Relaxed structures from a DFT study of Ce on Te's site in TeO2 (P41212)

They can include metastable forms and reference structures, such as a clean host or a free molecule. Learned potentials proposed many of the starting structures, and made any amorphous part.

A periodic cell (CeO32Te15), relaxed in r2SCAN with forces of up to 0.13 eV/Å left:
48
Lattice="-9.6885 0 0 0 -9.6885 0 -4.8443 -4.8443 7.7035" pbc="T T T"
Te -9.511 -4.719 0.023
Te -4.684 -4.685 0.001
Ce -0.057 -0.058 -0.001
O -8.024 -6.046 0.534
O -7.964 -1.292 0.531
O -2.957 -1.082 0.476
O -3.12 -5.958 0.57
O -4.191 -8.388 1.396
O -4.165 -3.487 1.369
O -8.935 -8.459 1.497
O -8.964 -3.631 1.463
Te -2.543 -2.286 1.888
Te -7.496 -7.206 1.95
Te -2.589 -7.106 1.968
Te -7.351 -2.34 1.952
O -10.798 -10.373 2.314
O -10.923 -5.543 2.427
O -6.124 -10.351 2.457
O -6.103 -5.478 2.482
O -3.637 -11.38 3.297
O -8.487 -11.476 3.356
O -8.522 -6.592 3.413
O -3.694 -6.569 3.394
Te -9.752 -9.85 3.831
Te -4.977 -9.822 3.853
Te -9.824 -4.979 3.852
Te -5.007 -4.907 3.871
O -11.413 -8.536 4.309
O -11.435 -3.676 4.29
O -6.631 -3.641 4.348
O -6.535 -8.48 4.406
O -5.505 -10.968 5.25
O -10.323 -10.944 5.223
O -10.387 -6.077 5.278
O -5.531 -5.952 5.388
Te -11.949 -7.432 5.738
Te -12.051 -12.338 5.753
Te -7.184 -12.195 5.752
Te -7.13 -7.387 5.815
O -13.303 -4.091 6.206
O -8.476 -4.119 6.242
O -13.231 -9.034 6.309
O -8.329 -9.011 6.336
O -10.798 -7.964 7.134
O -10.891 -12.866 7.169
O -6.136 -12.81 7.173
O -5.926 -7.799 7.227
Te -9.566 -14.355 7.681

A periodic cell (CeO32Te15, charge +2), relaxed in r2SCAN with forces of up to 0.69 eV/Å left:
48
Lattice="-9.6885 0 0 0 -9.6885 0 -4.8443 -4.8443 7.7035" pbc="T T T"
Te -9.453 -4.732 0.014
O -7.73 -5.853 0.395
O -3.142 -5.968 0.538
O -2.985 -1.147 0.459
O -8.191 -1.35 0.59
O -8.718 -8.333 0.669
O -4.107 -8.453 1.433
O -4.196 -3.53 1.393
O -9.016 -3.694 1.514
Te -7.285 -7.02 1.839
Te -2.643 -2.37 1.891
Te -2.607 -7.062 1.975
Te -7.423 -2.35 1.971
O -10.749 -10.295 2.282
O -6.165 -10.38 2.44
O -6.105 -5.455 2.467
O -11.15 -5.396 2.524
O -8.7 -6.648 3.01
O -3.655 -11.423 3.317
O -8.535 -11.49 3.406
O -3.794 -6.602 3.375
Te -9.751 -9.821 3.812
Te -9.866 -5.024 3.85
Te -5.019 -9.866 3.852
Te -4.972 -4.909 3.883
O -11.444 -8.645 4.322
O -6.644 -3.693 4.29
O -6.575 -8.503 4.383
O -11.498 -3.864 4.697
O -10.295 -10.957 5.228
O -10.238 -6.311 5.173
O -5.534 -11.014 5.261
O -5.443 -5.904 5.417
Te -7.196 -12.272 5.725
Te -11.905 -7.453 5.718
Te -7.212 -7.489 5.808
Te -11.862 -12.129 5.858
O -8.545 -4.175 6.179
O -13.298 -8.954 6.263
O -8.375 -9.038 6.304
O -13.201 -13.537 7.046
O -6.208 -13.043 7.112
O -10.816 -7.989 7.159
O -5.99 -7.831 7.239
O -10.701 -12.58 7.305
Te -9.575 -14.3 7.685
Te -9.566 -9.566 7.701
Ce -5.21 -5.211 7.7

A periodic cell (CeO32Te15, charge +4), relaxed in r2SCAN with forces of up to 0.31 eV/Å left:
48
Lattice="-9.6885 0 0 0 -9.6885 0 -4.8443 -4.8443 7.7035" pbc="T T T"
O -7.978 -5.995 0.493
O -2.84 -1.195 0.475
O -3.117 -6.082 0.587
O -8.102 -1.123 0.65
O -1.026 -7.827 0.895
O -4.213 -3.54 1.272
O -8.906 -3.564 1.43
O -9.537 -8.283 1.496
O -3.883 -8.515 1.583
Te -7.266 -2.3 1.827
Te -2.588 -2.434 1.92
Te -7.427 -6.998 1.985
Te -2.609 -7.064 2.068
O -10.744 -10.569 2.285
O -6.066 -10.319 2.335
O -6.051 -5.624 2.396
O -10.966 -5.663 2.468
O -3.685 -11.448 3.283
O -8.5 -6.459 3.422
O -8.272 -11.467 3.48
O -3.707 -6.561 3.502
Te -9.88 -9.759 3.757
Te -4.946 -9.84 3.767
O -11.493 -8.325 3.929
Te -9.895 -4.983 3.901
Te -5.043 -4.905 3.859
O -6.719 -3.663 4.143
O -6.504 -8.463 4.301
O -11.587 -3.84 4.412
O -5.684 -11.022 5.115
Te -7.403 -11.985 5.232
O -10.393 -10.823 5.173
O -10.31 -6.121 5.327
O -5.624 -5.905 5.345
Te -11.96 -7.415 5.66
Te -7.171 -7.494 5.763
Te -12.106 -12.445 5.875
O -13.208 -9.027 6.176
O -8.193 -9.177 6.3
O -13.575 -13.681 6.353
O -8.089 -4.075 6.425
O -10.756 -8.088 6.929
O -5.842 -7.742 7.148
O -10.793 -12.96 7.167
Te -9.515 -9.612 7.603
Ce -5.15 -5.162 7.624
Te -9.326 -14.358 7.693
Te -14.299 -9.47 7.666

A periodic cell (CeO32Te15, charge -2), relaxed in r2SCAN with forces of up to 0.19 eV/Å left:
48
Lattice="-9.6885 0 0 0 -9.6885 0 -4.8443 -4.8443 7.7035" pbc="T T T"
Te -9.549 -4.719 0.022
O -8.158 -6.125 0.497
O -7.965 -1.344 0.509
O -3.004 -1.068 0.55
O -3.142 -5.95 0.584
O -4.194 -8.368 1.38
O -4.207 -3.513 1.389
O -8.963 -3.685 1.478
O -8.97 -8.522 1.591
Te -7.568 -7.28 1.934
Te -7.303 -2.338 1.935
Te -2.538 -2.297 1.923
Te -2.582 -7.11 1.953
O -10.828 -10.397 2.354
O -6.07 -10.364 2.413
O -10.914 -5.545 2.414
O -6.119 -5.492 2.474
O -8.461 -11.454 3.325
O -3.623 -11.374 3.341
O -8.537 -6.56 3.404
O -3.681 -6.549 3.38
Te -9.736 -9.846 3.836
Te -4.962 -9.745 3.842
Te -9.81 -4.956 3.836
Te -5.005 -4.886 3.824
O -11.435 -3.649 4.25
O -11.407 -8.497 4.335
O -6.51 -8.43 4.367
O -6.631 -3.609 4.359
O -10.321 -10.95 5.204
O -5.534 -10.903 5.232
O -10.401 -6.029 5.272
O -5.532 -5.951 5.313
Te -12.116 -12.382 5.749
Te -7.187 -12.141 5.757
Te -11.975 -7.394 5.751
Te -7.149 -7.304 5.814
O -13.313 -4.122 6.131
O -13.238 -8.994 6.338
O -8.465 -4.118 6.263
O -8.318 -8.963 6.383
O -10.801 -7.919 7.133
O -10.921 -12.893 7.156
O -6.139 -12.726 7.177
O -5.923 -7.65 7.227
Te -9.577 -14.362 7.681
Te -9.579 -9.541 7.702
Ce -5.031 -5.026 7.673

A periodic cell (CeO32Te15, charge -4), relaxed in r2SCAN with forces of up to 0.27 eV/Å left:
48
Lattice="-9.6885 0 0 0 -9.6885 0 -4.8443 -4.8443 7.7035" pbc="T T T"
Te -9.572 -4.782 0.032
Te -4.74 -4.74 0
O -8.089 -6.131 0.542
O -3.105 -5.978 0.543
O -7.939 -1.343 0.487
O -2.909 -1.125 0.518
O -4.125 -8.411 1.346
O -4.137 -3.55 1.369
O -9.005 -3.684 1.452
O -8.946 -8.52 1.591
Te -2.533 -7.144 1.923
Te -7.281 -2.349 1.932
Te -2.448 -2.335 1.905
Te -7.532 -7.315 1.957
O -10.773 -10.332 2.369
O -10.891 -5.531 2.44
O -6.049 -10.364 2.47
O -6.099 -5.49 2.537
O -8.44 -11.451 3.321
O -3.55 -11.347 3.308
O -8.519 -6.572 3.415
O -3.634 -6.541 3.351
Te -9.779 -4.934 3.85
Te -4.946 -4.858 3.834
Te -9.702 -9.788 3.867
Te -4.882 -9.725 3.854
O -11.416 -3.674 4.288
O -11.384 -8.473 4.354
O -6.502 -8.392 4.396
O -6.607 -3.594 4.382
O -10.335 -10.94 5.165
O -5.522 -10.892 5.237
O -10.373 -6.044 5.263
O -5.492 -5.927 5.334
Te -12.158 -12.377 5.748
Te -7.195 -12.126 5.774
Te -11.984 -7.371 5.781
Te -7.179 -7.291 5.801
O -13.364 -4.102 6.111
O -8.391 -8.983 6.337
O -8.525 -4.162 6.253
O -13.25 -8.967 6.36
O -10.975 -12.936 7.162
O -6.189 -12.783 7.218
O -10.818 -7.945 7.161
O -5.967 -7.751 7.187
Te -9.625 -14.42 7.671
Ce -5.097 -5.096 7.702

A periodic cell (CeO32Te15, charge -3, atomic moments summing to 0.9 μB), relaxed in r2SCAN with forces of up to 0.23 eV/Å left:
48
Lattice="-9.6885 0 0 0 -9.6885 0 -4.8443 -4.8443 7.7035" pbc="T T T"
Te -9.579 -4.758 0.013
Te -4.765 -4.714 -0.001
O -8.183 -6.157 0.491
O -7.96 -1.375 0.483
O -3.148 -5.953 0.588
O -3.007 -1.068 0.589
O -4.196 -8.369 1.368
O -4.209 -3.531 1.387
O -8.997 -3.717 1.468
O -8.946 -8.534 1.64
Te -7.557 -7.3 1.941
Te -7.293 -2.36 1.911
Te -2.538 -2.329 1.934
Te -2.578 -7.119 1.95
O -10.821 -10.403 2.378
O -6.055 -10.387 2.403
O -10.91 -5.563 2.427
O -6.115 -5.48 2.481
O -8.454 -11.471 3.311
O -3.618 -11.397 3.343
O -8.522 -6.54 3.399
O -3.671 -6.549 3.379
Te -9.716 -9.851 3.846
Te -4.952 -9.714 3.831
Te -9.79 -4.946 3.831
Te -5.007 -4.872 3.83
O -11.424 -3.647 4.243
O -11.396 -8.482 4.35
O -6.504 -8.417 4.343
O -6.628 -3.593 4.366
O -10.313 -10.956 5.201
O -5.549 -10.877 5.219
O -10.393 -6.021 5.266
O -5.553 -5.949 5.298
Te -12.146 -12.401 5.742
Te -7.186 -12.115 5.763
Te -11.988 -7.382 5.767
Te -7.198 -7.306 5.802
O -13.317 -4.143 6.092
O -13.259 -8.981 6.345
O -8.464 -4.112 6.286
O -8.349 -8.969 6.369
O -10.805 -7.921 7.138
O -10.944 -12.921 7.152
O -6.13 -12.689 7.182
O -5.98 -7.64 7.22
Te -9.594 -14.385 7.682
Ce -5.08 -5.052 7.698

A periodic cell (CeO32Te15, charge -1, atomic moments summing to 0.9 μB), relaxed in r2SCAN with forces of up to 0.14 eV/Å left:
48
Lattice="-9.6885 0 0 0 -9.6885 0 -4.8443 -4.8443 7.7035" pbc="T T T"
Te -9.499 -4.727 0.026
Te -4.692 -4.692 0.008
Ce -0.167 -0.167 0.003
O -8.061 -6.069 0.529
O -7.87 -1.3 0.508
O -2.934 -1.077 0.515
O -3.119 -5.935 0.595
O -4.181 -8.38 1.401
O -4.168 -3.471 1.36
O -8.954 -3.628 1.454
O -8.981 -8.447 1.608
Te -7.56 -7.263 1.95
Te -7.319 -2.329 1.938
Te -2.539 -2.289 1.925
Te -2.567 -7.102 1.967
O -10.84 -10.395 2.397
O -10.888 -5.543 2.427
O -6.074 -5.436 2.442
O -6.095 -10.334 2.459
O -8.473 -11.459 3.334
O -3.663 -11.393 3.314
O -3.661 -6.559 3.395
O -8.485 -6.546 3.451
Te -5.006 -4.89 3.848
Te -9.738 -9.852 3.866
Te -4.957 -9.796 3.857
Te -9.801 -4.952 3.857
O -11.404 -8.502 4.325
O -11.398 -3.641 4.263
O -6.554 -8.501 4.399
O -6.614 -3.619 4.378
O -10.291 -10.924 5.266
O -5.494 -10.931 5.258
O -10.387 -6.04 5.289
O -5.558 -5.989 5.316
Te -12.105 -12.398 5.766
Te -7.175 -12.159 5.778
Te -11.945 -7.408 5.754
Te -7.138 -7.379 5.791
O -13.283 -4.135 6.121
O -13.22 -9.024 6.318
O -8.465 -4.11 6.264
O -8.313 -9.012 6.361
O -10.776 -7.957 7.125
O -10.903 -12.892 7.183
O -6.142 -12.709 7.206
O -5.922 -7.769 7.199
Te -9.573 -14.341 7.687

A periodic cell (CeO32Te15, charge +1, atomic moments summing to 0.9 μB), relaxed in r2SCAN with forces of up to 0.41 eV/Å left:
48
Lattice="-9.6885 0 0 0 -9.6885 0 -4.8443 -4.8443 7.7035" pbc="T T T"
Te -9.458 -4.742 0.011
Ce -0.402 -0.386 0.005
O -7.703 -5.823 0.385
O -3.149 -5.965 0.544
O -8.041 -1.345 0.543
O -3.031 -1.183 0.484
O -8.651 -8.273 0.669
O -4.089 -8.469 1.44
O -4.209 -3.547 1.394
O -9.034 -3.676 1.493
Te -7.292 -7.038 1.805
Te -2.657 -2.38 1.917
Te -7.39 -2.348 1.94
Te -2.602 -7.067 1.971
O -10.847 -10.351 2.343
O -6.126 -10.383 2.425
O -11.152 -5.389 2.533
O -6.118 -5.431 2.473
O -8.711 -6.64 2.971
O -3.688 -11.454 3.345
O -8.524 -11.474 3.363
O -3.791 -6.611 3.361
Te -5.004 -9.854 3.846
Te -9.766 -9.85 3.802
Te -9.861 -5.019 3.85
Te -5.009 -4.923 3.903
O -11.455 -8.636 4.343
O -6.608 -8.54 4.349
O -6.633 -3.685 4.338
O -11.482 -3.867 4.727
O -10.276 -10.966 5.227
O -10.231 -6.308 5.168
O -5.535 -10.977 5.266
O -5.513 -6.004 5.362
Te -11.914 -7.444 5.731
Te -7.192 -12.23 5.755
Te -7.219 -7.51 5.778
Te -11.883 -12.138 5.893
O -8.516 -4.185 6.208
O -8.395 -9.059 6.297
O -13.314 -8.931 6.261
O -13.113 -13.502 7.023
O -6.188 -12.874 7.157
O -10.811 -7.99 7.158
O -6.029 -7.891 7.214
O -10.668 -12.551 7.314
Te -9.585 -14.3 7.688
Te -9.577 -9.577 7.7

A periodic cell (CeO32Te15, charge +3, atomic moments summing to 0.8 μB), relaxed in r2SCAN with forces of up to 0.19 eV/Å left:
48
Lattice="-9.6885 0 0 0 -9.6885 0 -4.8443 -4.8443 7.7035" pbc="T T T"
Te -9.462 -4.731 0.013
O -7.754 -5.864 0.43
O -3.139 -5.96 0.537
O -2.994 -1.181 0.49
O -8.731 -8.387 0.615
O -8.266 -1.287 0.628
O -4.114 -8.447 1.431
O -4.226 -3.545 1.408
O -9.05 -3.666 1.504
Te -7.215 -6.932 1.904
Te -2.68 -2.424 1.921
Te -2.618 -7.05 1.984
Te -7.443 -2.336 1.966
O -10.76 -10.311 2.284
O -6.16 -10.396 2.426
O -11.137 -5.409 2.529
O -6.093 -5.415 2.473
O -8.657 -6.624 3.048
O -8.522 -11.479 3.426
O -3.66 -11.444 3.354
O -3.813 -6.588 3.376
Te -9.734 -9.799 3.778
Te -5.031 -9.877 3.85
Te -9.856 -5.013 3.852
Te -4.953 -4.891 3.92
O -11.432 -8.663 4.325
O -6.598 -8.508 4.346
O -6.635 -3.683 4.271
O -11.471 -3.819 4.657
O -10.255 -10.943 5.223
O -10.251 -6.297 5.171
O -5.55 -11.01 5.272
O -5.463 -5.917 5.414
Te -7.179 -12.29 5.731
Te -11.895 -7.465 5.714
Te -11.774 -12.06 5.795
Te -7.267 -7.525 5.776
O -8.514 -4.206 6.194
O -8.39 -9.069 6.289
O -13.293 -8.961 6.268
O -13.237 -13.566 7.096
O -6.134 -13.116 7.069
O -10.807 -7.987 7.164
O -6.025 -7.839 7.208
O -10.709 -12.599 7.272
Te -9.574 -14.305 7.687
Te -9.574 -9.575 7.701
Ce -5.366 -5.368 7.701

A periodic cell (CeO32Te15, charge +4), relaxed in r2SCAN with forces of up to 0.30 eV/Å left:
48
Lattice="-9.6885 0 0 0 -9.6885 0 -4.8443 -4.8443 7.7035" pbc="T T T"
Te -9.48 -4.744 0.01
Ce -0.211 -0.247 0.21
O -3.099 -5.946 0.539
O -8.071 -1.284 0.522
O -2.583 -1.163 0.459
O -8.115 -6.226 0.787
O -4.139 -8.441 1.404
O -8.982 -3.601 1.428
O -4.112 -3.443 1.354
O -8.699 -8.598 1.937
Te -7.291 -2.385 1.861
Te -2.507 -2.381 1.91
Te -2.582 -7.064 1.958
O -6.059 -10.376 2.169
O -10.6 -10.432 2.41
Te -7.669 -7.098 2.381
O -6.133 -5.877 2.531
O -11.068 -5.463 2.493
O -3.576 -11.227 3.232
O -3.68 -6.695 3.439
O -8.207 -11.541 3.491
Te -4.932 -9.802 3.55
O -8.715 -6.4 3.723
Te -9.689 -9.784 3.935
Te -5.002 -5.09 3.927
O -6.814 -8.174 3.983
Te -10.083 -4.816 3.965
O -6.569 -3.758 4.174
O -11.291 -8.571 4.319
O -11.799 -3.651 4.474
O -5.659 -10.848 4.957
O -10.304 -11.078 5.258
Te -7.153 -12.135 5.386
O -10.611 -5.926 5.388
O -5.514 -6.047 5.473
Te -11.922 -12.051 5.835
Te -11.948 -7.501 5.772
Te -7.197 -7.38 5.804
O -4.444 -13.375 6.22
O -8.372 -4.067 6.237
O -8.307 -9.07 6.251
O -13.052 -9.235 6.383
O -5.637 -12.819 6.803
O -5.871 -8.013 7.024
O -10.721 -7.924 7.131
O -10.972 -12.948 7.219
Te -9.534 -14.305 7.599
Te -9.464 -9.524 7.695

A periodic cell (CeO32Te15, charge +4), relaxed in HSE06 with forces of up to 0.13 eV/Å left:
48
Lattice="-9.6885 0 0 0 -9.6885 0 -4.8443 -4.8443 7.7035" pbc="T T T"
O -7.989 -5.995 0.517
O -2.843 -1.197 0.464
O -3.115 -6.074 0.595
O -8.139 -1.116 0.659
O -1.116 -7.859 0.939
O -4.215 -3.537 1.258
O -8.867 -3.57 1.414
O -9.605 -8.287 1.51
O -3.822 -8.507 1.589
Te -7.272 -2.282 1.811
Te -2.611 -2.424 1.903
Te -7.451 -6.992 2.008
Te -2.616 -7.045 2.061
O -10.737 -10.592 2.276
O -6.068 -10.307 2.315
O -6.055 -5.665 2.427
O -10.971 -5.691 2.488
O -3.693 -11.431 3.256
O -8.518 -6.443 3.426
O -8.246 -11.467 3.451
O -3.689 -6.562 3.499
Te -4.961 -9.846 3.747
Te -9.915 -9.744 3.734
O -11.489 -8.318 3.911
Te -9.918 -4.993 3.916
Te -5.056 -4.92 3.868
O -6.7 -3.676 4.132
O -6.48 -8.453 4.315
O -11.6 -3.863 4.436
O -5.692 -11.023 5.079
O -10.409 -10.799 5.142
Te -7.39 -11.983 5.187
O -10.319 -6.133 5.327
O -5.597 -5.891 5.37
Te -11.953 -7.435 5.644
Te -7.141 -7.507 5.779
Te -12.096 -12.466 5.891
O -13.201 -9.025 6.18
O -8.18 -9.163 6.301
O -13.557 -13.68 6.424
O -8.082 -4.057 6.431
O -10.757 -8.111 6.903
O -10.777 -12.962 7.158
O -5.83 -7.75 7.157
Te -9.498 -9.597 7.587
Ce -5.138 -5.132 7.646
Te -9.291 -14.331 7.698
Te -14.281 -9.466 7.665

A periodic cell (CeO32Te15, charge +3, net moment 1 μB), relaxed in HSE06 with forces of up to 0.38 eV/Å left:
48
Lattice="-9.6885 0 0 0 -9.6885 0 -4.8443 -4.8443 7.7035" pbc="T T T"
Te -9.44 -4.722 0.02
O -7.779 -5.874 0.443
O -3.154 -5.955 0.545
O -2.971 -1.167 0.492
O -8.742 -8.425 0.609
O -8.291 -1.301 0.618
O -4.11 -8.439 1.418
O -4.214 -3.535 1.399
O -9.037 -3.671 1.506
Te -7.235 -6.918 1.919
Te -2.683 -2.405 1.906
Te -2.637 -7.038 1.987
Te -7.465 -2.321 1.961
O -10.729 -10.298 2.27
O -6.17 -10.405 2.43
O -11.131 -5.424 2.523
O -6.102 -5.429 2.49
O -8.661 -6.625 3.063
O -3.653 -11.426 3.334
O -8.527 -11.466 3.417
O -3.817 -6.568 3.374
Te -5.048 -9.895 3.85
Te -9.736 -9.809 3.778
Te -9.871 -5.028 3.851
Te -4.963 -4.893 3.921
O -11.412 -8.666 4.326
O -6.622 -3.687 4.281
O -6.58 -8.5 4.366
O -11.471 -3.823 4.641
O -10.27 -10.953 5.207
O -10.266 -6.291 5.176
O -5.559 -11.019 5.267
O -5.45 -5.886 5.43
Te -7.165 -12.311 5.736
Te -11.881 -7.484 5.711
Te -11.762 -12.08 5.781
Te -7.248 -7.528 5.793
O -8.517 -4.194 6.19
O -8.38 -9.058 6.3
O -13.284 -8.956 6.281
O -13.273 -13.579 7.101
O -6.147 -13.139 7.079
O -10.801 -8.001 7.155
O -6.011 -7.816 7.207
O -10.718 -12.624 7.258
Te -9.564 -14.284 7.68
Te -9.558 -9.559 7.702
Ce -5.356 -5.356 7.702

A periodic cell (CeO32Te15, charge +2), relaxed in HSE06 with forces of up to 0.33 eV/Å left:
48
Lattice="-9.6885 0 0 0 -9.6885 0 -4.8443 -4.8443 7.7035" pbc="T T T"
Te -9.434 -4.725 0.018
O -7.747 -5.856 0.408
O -3.158 -5.966 0.546
O -2.986 -1.144 0.457
O -8.199 -1.349 0.584
O -8.706 -8.342 0.665
O -4.098 -8.45 1.425
O -4.187 -3.523 1.384
O -9.007 -3.696 1.514
Te -7.303 -7.003 1.848
Te -2.655 -2.353 1.873
Te -2.628 -7.048 1.983
Te -7.44 -2.342 1.968
O -10.726 -10.289 2.252
O -6.17 -10.396 2.443
O -6.121 -5.476 2.498
O -11.152 -5.408 2.527
O -8.71 -6.64 3.006
O -3.65 -11.404 3.302
O -8.533 -11.482 3.398
O -3.802 -6.587 3.377
Te -9.76 -9.837 3.8
Te -9.882 -5.04 3.85
Te -5.037 -9.883 3.851
Te -4.989 -4.918 3.897
O -11.429 -8.652 4.322
O -6.636 -3.692 4.3
O -6.559 -8.498 4.398
O -11.487 -3.872 4.699
O -10.316 -10.972 5.198
O -10.251 -6.313 5.169
O -5.55 -11.018 5.256
O -5.439 -5.882 5.447
Te -7.188 -12.288 5.729
Te -11.892 -7.474 5.713
Te -11.845 -12.147 5.849
Te -7.196 -7.501 5.825
O -8.546 -4.165 6.179
O -8.37 -9.029 6.314
O -13.295 -8.945 6.271
O -13.201 -13.534 7.045
O -6.204 -13.049 7.117
O -10.813 -8.004 7.153
O -5.989 -7.832 7.241
O -10.703 -12.595 7.292
Te -9.568 -14.28 7.68
Te -9.55 -9.55 7.702
Ce -5.179 -5.179 7.701

A periodic cell (CeO32Te15), relaxed in HSE06 with forces of up to 0.11 eV/Å left:
48
Lattice="-9.6885 0 0 0 -9.6885 0 -4.8443 -4.8443 7.7035" pbc="T T T"
Te -9.491 -4.708 0.026
Te -4.669 -4.669 0
Ce -0.034 -0.035 0
O -8.035 -6.048 0.535
O -7.993 -1.29 0.536
O -2.959 -1.081 0.476
O -3.13 -5.957 0.571
O -4.181 -8.389 1.389
O -4.152 -3.483 1.364
O -8.941 -8.446 1.474
O -8.95 -3.636 1.462
Te -2.556 -2.269 1.882
Te -7.519 -7.198 1.95
Te -2.604 -7.092 1.966
Te -7.372 -2.326 1.952
O -10.787 -10.373 2.3
O -10.928 -5.554 2.43
O -6.127 -10.36 2.459
O -6.095 -5.489 2.492
O -3.634 -11.361 3.286
O -8.489 -11.463 3.353
O -8.53 -6.585 3.404
O -3.691 -6.56 3.392
Te -9.77 -9.86 3.827
Te -4.992 -9.836 3.852
Te -9.841 -4.996 3.852
Te -5.017 -4.926 3.876
O -11.405 -8.533 4.311
O -11.428 -3.684 4.3
O -6.517 -8.477 4.418
O -6.62 -3.644 4.351
O -5.516 -10.97 5.246
O -10.334 -10.937 5.213
O -10.398 -6.082 5.274
O -5.53 -5.941 5.404
Te -11.936 -7.448 5.738
Te -12.042 -12.362 5.754
Te -7.171 -12.216 5.753
Te -7.113 -7.4 5.822
O -13.289 -4.097 6.23
O -8.48 -4.105 6.242
O -13.232 -9.024 6.315
O -8.325 -8.997 6.34
O -10.799 -7.973 7.132
O -10.892 -12.878 7.169
O -6.134 -12.838 7.168
O -5.925 -7.802 7.228
Te -9.553 -14.336 7.678

A periodic cell (CeO32Te15, charge -1, net moment 1 μB), relaxed in HSE06 with forces of up to 0.23 eV/Å left:
48
Lattice="-9.6885 0 0 0 -9.6885 0 -4.8443 -4.8443 7.7035" pbc="T T T"
Te -9.484 -4.712 0.03
Te -4.667 -4.665 0.008
Ce -0.165 -0.164 0.003
O -8.078 -6.069 0.531
O -7.882 -1.301 0.514
O -2.935 -1.072 0.514
O -3.128 -5.934 0.594
O -4.172 -8.378 1.395
O -4.158 -3.465 1.362
O -8.939 -3.628 1.453
O -8.981 -8.446 1.598
Te -7.339 -2.312 1.946
Te -2.556 -2.268 1.917
Te -7.586 -7.249 1.951
Te -2.58 -7.089 1.963
O -10.839 -10.405 2.398
O -10.887 -5.555 2.428
O -6.063 -5.441 2.442
O -6.097 -10.342 2.458
O -8.477 -11.445 3.333
O -3.662 -11.379 3.309
O -8.485 -6.535 3.447
O -3.659 -6.548 3.387
Te -9.754 -9.863 3.862
Te -4.98 -9.819 3.858
Te -9.82 -4.972 3.858
Te -5.02 -4.906 3.852
O -11.395 -8.5 4.33
O -11.387 -3.641 4.267
O -6.54 -8.501 4.406
O -6.601 -3.625 4.379
O -10.293 -10.912 5.267
O -5.502 -10.934 5.259
O -10.4 -6.04 5.288
O -5.567 -5.989 5.315
Te -12.093 -12.424 5.765
Te -7.156 -12.183 5.771
Te -11.933 -7.421 5.754
Te -7.117 -7.396 5.8
O -13.283 -4.136 6.129
O -13.22 -9.014 6.325
O -8.466 -4.096 6.265
O -8.308 -9.002 6.359
O -10.777 -7.967 7.124
O -10.906 -12.911 7.182
O -6.142 -12.722 7.202
O -5.916 -7.771 7.2
Te -9.557 -14.324 7.685

A periodic cell (CeO32Te15, charge -3, net moment 1 μB), relaxed in HSE06 with forces of up to 0.17 eV/Å left:
48
Lattice="-9.6885 0 0 0 -9.6885 0 -4.8443 -4.8443 7.7035" pbc="T T T"
Te -9.557 -4.739 0.019
Te -4.747 -4.697 0.004
O -8.194 -6.157 0.49
O -7.966 -1.376 0.481
O -3.153 -5.949 0.584
O -3.009 -1.063 0.588
O -4.182 -8.366 1.368
O -4.195 -3.524 1.387
O -8.989 -3.711 1.469
O -8.949 -8.536 1.623
Te -7.582 -7.286 1.934
Te -7.306 -2.341 1.919
Te -2.562 -2.306 1.934
Te -2.602 -7.096 1.953
O -10.813 -10.41 2.37
O -6.056 -10.396 2.405
O -10.913 -5.573 2.429
O -6.113 -5.483 2.482
O -8.454 -11.452 3.309
O -3.621 -11.388 3.345
O -8.528 -6.534 3.388
O -3.672 -6.54 3.382
Te -9.736 -9.872 3.842
Te -4.974 -9.722 3.834
Te -9.81 -4.965 3.832
Te -5.028 -4.894 3.835
O -11.415 -3.649 4.244
O -11.386 -8.487 4.346
O -6.498 -8.414 4.351
O -6.61 -3.594 4.367
O -10.316 -10.952 5.202
O -5.57 -10.873 5.221
O -10.401 -6.023 5.268
O -5.561 -5.945 5.309
Te -12.125 -12.428 5.742
Te -7.167 -12.138 5.759
Te -11.962 -7.409 5.761
Te -7.188 -7.321 5.807
O -13.316 -4.144 6.1
O -13.259 -8.964 6.35
O -8.46 -4.105 6.283
O -8.351 -8.959 6.365
O -10.803 -7.934 7.142
O -10.945 -12.935 7.154
O -6.129 -12.704 7.18
O -5.986 -7.652 7.221
Te -9.568 -14.358 7.678
Ce -5.062 -5.048 7.687

A periodic cell (CeO32Te15, charge -4), relaxed in HSE06:
48
Lattice="-9.6885 0 0 0 -9.6885 0 -4.8443 -4.8443 7.7035" pbc="T T T"
Te -9.556 -4.761 0.024
Te -4.72 -4.719 0
Ce -0.234 -0.234 0
O -8.118 -6.136 0.526
O -3.114 -5.97 0.541
O -7.952 -1.341 0.502
O -2.915 -1.119 0.513
O -4.114 -8.404 1.347
O -8.981 -3.691 1.448
O -4.118 -3.543 1.369
O -8.943 -8.515 1.595
Te -2.558 -7.121 1.924
Te -7.292 -2.332 1.936
Te -2.472 -2.308 1.901
Te -7.561 -7.296 1.95
O -10.79 -10.347 2.379
O -10.885 -5.55 2.434
O -6.033 -10.391 2.461
O -6.09 -5.487 2.521
O -8.446 -11.442 3.318
O -3.556 -11.338 3.311
O -3.639 -6.523 3.345
O -8.518 -6.559 3.407
Te -4.975 -4.875 3.842
Te -9.72 -9.819 3.861
Te -4.889 -9.732 3.853
Te -9.795 -4.95 3.851
O -11.404 -3.673 4.296
O -11.368 -8.482 4.359
O -6.494 -8.399 4.394
O -6.598 -3.6 4.386
O -10.332 -10.933 5.183
O -5.547 -10.876 5.244
O -10.395 -6.04 5.27
O -5.504 -5.944 5.326
Te -12.141 -12.406 5.753
Te -7.176 -12.136 5.769
Te -11.964 -7.4 5.78
Te -7.152 -7.314 5.805
O -13.36 -4.1 6.109
O -8.385 -8.963 6.336
O -8.534 -4.137 6.257
O -13.246 -8.957 6.358
O -10.98 -12.963 7.177
O -6.185 -12.796 7.202
O -10.812 -7.955 7.162
O -5.962 -7.757 7.192
Te -9.606 -14.402 7.68
